| formula | symmetry | functional | remark | highest phonon wavenumber at q = 0 (without LO–TO splitting) [cm-1] | experiment |
|---|---|---|---|---|---|
| cubic GeSi7 | P-43m, no. 215 | r²SCANh | without LO-TO splitting | 514 | - |
| cubic TiSrO3 | - | HSE | without LO-TO splitting | 536 | highest zone-centre phonon 544 cm⁻¹ (cubic perovskite, single crystal, 300 K, infrared ellipsometry) |
| trigonal SnZr2O6 | P-31m, no. 162 | B3LYP | without LO-TO splitting | 694 | - |
| tetragonal AlAgTe2 | I-42d, no. 122 | HSE | without LO-TO splitting | 318 | - |
| monoclinic Sc2MnNiO6 | P21/c, no. 14 | r²SCAN | without LO-TO splitting | 682 | - |
| MgZnS2 | P-4m2 | HSEsol | without LO-TO splitting | 354 | - |
| palmierite-type V2Sr3O8 | - | r²SCANh | without LO-TO splitting | 917 | - |
| PtS2 | P-3m1 | HSE06+D3 | without LO-TO splitting | 360 | PtS2 (P-3m1): highest zone-centre phonon 343 cm⁻¹ (film, Raman) |